First-principles data

| crystal | symmetry | case | functional | theoretical band gap [eV] | experiment |
|---|---|---|---|---|---|
| orthorhombic NbTaWMo | Pmmm | - | HSE06 | 0.00 | - |
| rhombohedral Mg₃In₂O₆ | R3m | - | DD-r²SCANH | 4.23 | - |
| Rb2MnCl5Br | I4mm | - | HSE06 | 1.68 | - |
| cubic In₄LaY | F4̄3m | - | LDA | 0.00 | - |
| BaRh2Mg3 | P6/mmm | - | HSE06 | 0.00 | - |
| orthorhombic BaPb₂Te₃ | Immm | - | r²SCAN | 1.63 | - |
| triclinic MgIn₂SeS₃ | P1 | uniaxial [100] strain of +3.6% | r²SCAN0+SOC | 3.61 | - |
| cubic YMgLa₂ | Fm3̄m | in the CaMgLa₂ lattice | r²SCAN | 0.00 | - |
| trigonal K₂Sn₂PSb | P3m1 | - | HSE06 | 0.54 | - |
| monoclinic LuTaSe₄ | P2/c | - | HSE06 | 1.15 | - |
| Fr2RbH3 | I4/mmm | -2% biaxial strain in the (100) plane | HSEsol+SOC | 2.81 | - |
| LaPdGa | Imm2 | - | HISS | 0.00 | - |
| Bi2SSe2 | C2/m | - | evGW0@r²SCAN | 1.53 | - |
| orthorhombic Cd₂Hg₂S₃Se | Pmm2 | - | DD-RSH-CAM | 1.24 | - |
| monoclinic Cs₄TeSeS₄ | Cm | - | r²SCAN+D3(BJ) | 1.49 | - |
| tetragonal Cd₂SiS₄ | I4̄2m | - | HSE06 | 3.20 | - |
| hexagonal ScPdSi | P6₃/mmc | in the LaPdSi lattice | HSE06 | 0.00 | unstrained ScPdSi (Pnma): band gap = 0 eV (a metal, no gap) |
| tetragonal YCuNiP₂ | I4̄m2 | in the CaCuNiP₂ lattice | PBEsol+DMFT | 0.00 | - |
| orthorhombic CsRbLi₂Br₂Cl₂ | Amm2 | - | rSCAN | 5.00 | - |
| trigonal HfSn₃S₃Se₅ | P3m1 | - | HSE06+D3(BJ) | 1.05 | - |
| hexagonal V₄GaSnC₂ | P6̄m2 | - | HSE06 | 0.00 | - |
| orthorhombic ZrVC | Cmmm | in the TiVC lattice | HISS | 0.00 | - |
| rhombohedral Rb₂MgC₂O₆ | R3̄m | - | r²SCAN | 4.92 | - |
| rhombohedral ZnAlAsSe | R3m | - | PBEsol | 1.34 | - |
| Ca4Cd2SbAsBi2 | Cm | - | HSE06 | 0.79 | - |
| Al5P3As2 | I-4m2 | - | PBEsol+D3(BJ) | 1.31 | - |
| monoclinic GaAl₃As₂PSb | Pm | -1% isotropic strain within the (001) plane | HSE06 | 0.93 | - |
| monoclinic Ba₂SrCaS₄ | P2/m | - | revTPSS | 2.20 | - |
| orthorhombic Ir₆Zn₃ZrAl₂ | Immm | -1.5% isotropic strain within the (100) plane | HSE06 | 0.00 | - |
| rhombohedral ordered Mg₀.₅Hg₀.₅S | R3̄m | - | GW (G0W0@r²SCAN) | 3.11 | - |
| cubic Hg₃PtSn₈ | Pm3̄m | in the Zn₃PtSn₈ lattice | HSE06 | 0.00 | - |
| Ti4C3 | R3m | on the lattice of Mo4C3 | HSE12 | 0.00 | - |